Calculated properties

HSE06 gives tetragonal YNbO4 (space group I41/a) (-2% biaxial strain in the (001) plane) a theoretical band gap E_g of 5.51 eV. Experimentally, unstrained YNbO4 (C2/c) has a band gap of 4.1 eV (powder, absorption edge and luminescence excitation).
EAM (force field) predicts that Al2Pt3Cu2 (space group No. 160) (remark: doubtful: it relaxed to a cell whose proportions differ from the given one's by over 8%) has a cell volume per atom of 14.4 Å3/atom.